* InTeS (No. 63), 3 GPa: DFT-PBEsol average volume per atom 24 A^3/atom
* tetragonal SiS2 (I-42d), +0.5% uniaxial strain along [100]: PET-OMat-S (machine-learned potential) (remark: without LO-TO splitting) maximum zone-center phonon frequency (no LO-TO splitting) 528 cm-1 [experiment: unstrained SiS2 (bulk chain structure of edge-sharing tetrahedra, Ibam): highest zone-centre phonon 630 cm⁻¹ (Raman)]